Computed values

Compound & Symmetry & System & Theory & Remark & Result & observed \\
\hline
omega-molybdenum & - & - & HSE06 & - & calculated energy gap 0.00 eV & Mo (Im-3m): band gap 0 eV (a metal, no gap) \\
Bi$_{2}$C$_{4}$K$_{6}$O$_{16}$S & Fd$\bar{3}$ & - & MACE-MPA-0 (machine-learned potential) & - & mean atomic volume 16.7 Å³/atom & - \\
Ge$_{2}$Se$_{6}$Te & C2/m & - & rev-vdW-DF2 & - & density of states N(E) averaged over approximately E$_{F}$ ± 0.2 eV 0.225 states/eV per atom & - \\
In$_{2}$Pu & Cmmm & - & PBEsol+SOC & not the ground state & density of states N(E) averaged over approximately E$_{F}$ ± 0.4 eV 1.909 states/eV per atom; maximum atom-resolved spin moment 4.732 μB; maximum on-site orbital magnetic moment (absolute value) 2.301 μB & - \\
Hg$_{2}$S$_{3}$Zn & P$\bar{3}$m1 & - & r2SCAN & - & density of states N(E) averaged over approximately E$_{F}$ ± 0.2 eV 0.363 states/eV per atom & - \\
Au$_{2}$InSb & P4/mmm & - & optB88-vdW & - & density of states N(E) averaged over approximately E$_{F}$ ± 0.2 eV 0.423 states/eV per atom; average electron speed at the Fermi level 9.926 10⁵ m/s & - \\
C$_{4}$Hf$_{4}$Zr & I4/m & - & r2SCAN & - & lattice parameter a 7.390 Å; cell parameter along the c axis 4.611 Å; calculated density 11.25 g/cm^3; nearest-neighbor distance averaged over all atoms 2.230 Å & - \\
CoSi$_{2}$TiZr & I$\bar{4}$m2 & - & PBEsol & - & density of states N(E) averaged over approximately E$_{F}$ ± 0.2 eV 0.967 states/eV per atom; spin polarization around the Fermi energy 30.57 %; polycrystalline shear modulus in the Voigt-Reuss-Hill approximation 51.47 GPa; E$_{VRH}$ 139.2 GPa; elastic stiffness constant C$_{11}$ 206.6 GPa; elastic stiffness constant C$_{12}$ 129.6 GPa & - \\
Co$_{3}$Ni$_{2}$ & I4/mmm & - & PET-OMat-S (machine-learned potential) & without LO-TO splitting & highest optical phonon frequency at Γ 270 1/cm & - \\
AuCdS$_{2}$Tl & P2/c & - & GW (G0W0 from r2SCAN) & - & calculated energy gap 1.37 eV & - \\
BiO$_{6}$Pb$_{2}$Sc & Fm$\bar{3}$m & - & HSE06 & - & calculated minimum direct band gap 3.576 eV; orientationally averaged effective hole mass (harmonic average) 0.640 mₑ & - \\
Cd2SnS3 & C2/c & - & PBEsol & - & incompressibility 74 GPa & - \\
NSiY$_{3}$ & Cmcm & - & MS-B86bl & - & density of states N(E) averaged over approximately E$_{F}$ ± 0.2 eV 0.854 states/eV per atom & - \\
Al3SbAs2 & P-3m1 & P3m1 order with 17% unlike pairs & SevenNet-0 (machine-learned potential) & - & formation enthalpy -0.15 eV per atom & - \\
As$_{4}$Ga$_{8}$N$_{3}$Sb & P3m1 & - & r2SCAN & - & density of states N(E) averaged over approximately E$_{F}$ ± 0.4 eV 0.096 states/eV per atom & - \\
As$_{2}$CsMg$_{4}$P & P4/mmm & - & MACE-MPA-0 (machine-learned potential) & - & mean atomic volume 26.9 Å³/atom & - \\
CGe$_{2}$Ni$_{2}$Y$_{2}$ & C2/m & - & r2SCAN & - & mean atomic volume 16.2 Å³/atom & - \\
SnGe3S4 & Pmmm & - & PBEsol & - & mean atomic volume 20.2 Å³/atom & - \\
Ag$_{2}$Ga$_{2}$STe$_{3}$ & P1 & P1-type order, 67% pairs of dissimilar atoms & r2SCAN & - & lattice parameter a 6.278 Å; b-axis lattice constant 6.142 Å; cell parameter along the c axis 7.365 Å; calculated density 5.688 g/cm^3; nearest-neighbor distance averaged over all atoms 2.496 Å & - \\
GeN$_{8}$PbSi$_{4}$ & Pm & - & GLLB-SC & doubtful & orientationally averaged effective hole mass (harmonic average) 2.068 mₑ & - \\
SnSb3 & R-3m & - & SCAN+rVV10 & - & mean atomic volume 28.7 Å³/atom & - \\
C$_{2}$N$_{3}$SiTi$_{4}$ & R3m & - & r2SCAN & - & R(589 nm) 31.68 %; n at 589 nm 1.801; extinction coefficient at 589 nm 1.643; n at 193 nm 2.297; extinction coefficient at 193 nm 1.754 & - \\
FeLuNO & P4/mmm & +−+− spin arrangement & rev-vdW-DF2 & - & total magnetic moment per atom 0.00 μB per atom & - \\
Ag$_{2}$SeSrTe & P3m1 & biaxial ε$_{∥}$ = +3%, (10$\bar{1}$0) plane & HSE06 & - & calculated energy gap 1.01 eV & - \\
AlHf$_{2}$KO$_{6}$ & Amm2 & - & r2SCAN+rVV10 & - & orientationally averaged effective hole mass (harmonic average) 1.884 mₑ & - \\
CaCu$_{4}$Y & F$\bar{4}$3m & - & r2SCAN & - & formation enthalpy -0.10 eV per atom & - \\
GaMg$_{2}$N$_{4}$Sb & Pmc2$_{1}$ & - & r2SCAN & - & ΔE relative to the Pmn21 configuration 58.51 meV/atom & - \\
S$_{2}$Se$_{6}$Sn$_{3}$V & P3m1 & - & r2SCAN-L & - & total magnetic moment per atom 0.09 μB per atom & - \\
cristobalite-type germanium dioxide & P4$_{1}$2$_{1}$2 & -2.4% uniaxial strain parallel to [110] & r2SCAN & - & orientationally averaged effective hole mass (harmonic average) 2.631 mₑ; E(ε) − E(0) 0.864 meV/atom; applied uniaxial stress (σ > 0 for tension) -0.770 GPa & - \\
Fe3Co3Pt2 & Fmmm & -0.75% biaxial strain in the (010) plane & PBEsol & - & maximum first-shell bond length around iron 2.579 Å; out-of-plane strain ε$_{⊥}$ for the (010) orientation 0.872 % & - \\
CaIn$_{5}$O$_{8}$ & F$\bar{4}$3m & at 15 GPa & PBEsol & - & mean atomic volume 13.0 Å³/atom & - \\
zirconium diselenide & R3m & - & r2SCAN+D3(BJ) & - & mean atomic volume 25.5 Å³/atom & - \\